V2O(PO4) in P-1
functional: r²SCAN+rVV10
net spin moment: 0.00 μB per atom
experimental value: VP0.5O2.5 (alloy, C2/c): saturation moment per atom = 0.0775 μB (2 K, magnetisation)

CsSbP2O7 in P312, no. 149
functional: DFT-r2SCAN
net spin moment: 0.00 μB per atom

RhSb2 (rhodium diantimonide) in Pnnm, no. 58
functional: DFT-PBE
net spin moment: 0.00 μB per atom

KFe2Te2 in Cmmm, no. 65
functional: DFT-r2SCAN
remark: the magnetic order is undecided
net spin moment: 0.00 μB per atom